DFT results

Formula	Space group	System	Functional	Result	experiment
magnesium metavanadate (MgV2O6)	#12	(110)-oriented surface, film thickness 6.5 Å	PBEsol	ionisation energy 7.5 eV	-
zinc-blende CdTe	F-43m	(110) surface, 4.7 Å film	revPBE	ionisation energy 5.3 eV	ionisation energy = 5.78 eV ((110) face, photothreshold)
SnGeSi2O8	#5	neutral vacant O site (site 2 of 4), 24-atom cell, chemical potentials of the pure elements	LDA	defect formation enthalpy ΔHf 3.6 eV	-
TiTaSi4	P-1	Ni substituting for Si (next to 4 Si, 3 Ta and 1 Ti), 1 in 24	PBE	density of states N(E) averaged over approximately EF ± 0.4 eV 0.335 states/eV per atom	-
LiBiCl4	C2/m	sheet, 3 layers	PBE+D3	electron affinity χ 4.4 eV	-
In5As3Sb2	#119	-	PBEsol	cell volume per atom 31 Å^3/atom	-
Ag3Sb	#221	-	PBE	cell volume per atom 20 Å^3/atom	Ag3Sb (Pmm2): volume = 18.69 Å³/atom (diffraction)
Fe2SeTe	#187	(11-20)-oriented surface, film thickness 6.0 Å	WC	vacuum work function 5.0 eV	-
In2Ga2PAs2Sb	#6	-	PBEsol	E_form -0.2 eV/atom	-
Mg2TiGeO6	#146	-	HSE06	computed maximum bandgap in the neighbourhood of the Fermi energy 5.018 eV; computed E_gap (HOMO-LUMO) 5.018 eV	-
KCdSb	P4/nmm	Ge substituting for Sb, 1 in 8	r2SCAN	substitutional energy 1.3 eV	-
ZrSSe	#160	sheet, 1L	LDA	cleavage energy 0.3 J m-2	-
AgIn	#12	-	PBEsol	E_form 0.0 eV/atom	-
BeZnSe2	I-42d	(110) surface, 9.7 Å film	HSE06@PBE	computed band gap 3.4 eV	-
InAlO3	#155	neutral vacant In site, simulation box of 40 atoms	mBJ	net μ_spin per cell 3 μB; maximum spin magnetic moment on a single atom 0.684 μB	-
CaWO4	I41/a	neutral Ca vacancy, 24-atom cell	PBE	computed maximum bandgap in the neighbourhood of the Fermi energy 4.099 eV; computed E_gap (HOMO-LUMO) 0.000 eV	-
antiperovskite Ca3PbO	Pm-3m	Cd substituting for Pb, 1 in 8	PBEsol	maximum spin magnetic moment on a single atom 0.005 μB	-
CaPbB4C4	I422	-	PBE	cell volume per atom 12 Å^3/atom	-
Fe2CoCu	#47	(110)-oriented surface, film thickness 4.0 Å	LDA	E_surf 2.6 J m-2	-
alpha-germanium(II) selenide	#62	sheet, 2 ML	PBE0@PBE	computed minimum direct band gap 2.090 eV	GeSe (Pnma): smallest direct gap = 1.52 eV (nanostructure, 4 layers, diffuse reflectance)
zinc tin trioxide (ZnSnO3)	#12	(001)-oriented surface, film thickness 22.9 Å	PBE0+D3(BJ)	computed band gap 3.7 eV	ZnSnO3 (phase not stated): band gap = 3.5 eV (1e+20 carriers per cm³)
TaW3Si8	P4/mmm	neutral O interstitial, 24-atom cell, from the pure elements	PBEsol	defect formation enthalpy ΔHf 0.5 eV	-
WMoSe4	P-6m2	neutral W-on-Mo antisite, under +0.75% of biaxial strain in the (0001) plane, 24-atom cell	PBE+D3(BJ)	mean outward relaxation of the nearest neighbours around the defect 0.003 Å; maximum displacement of a host atom from its unrelaxed position 0.005 Å	-
dibarium nitride (Ba2N)	#166	(11-20)-oriented surface, film thickness 9.9 Å	PBEsol	density of states N(E) averaged over approximately EF ± 0.2 eV 0.449 states/eV per atom	-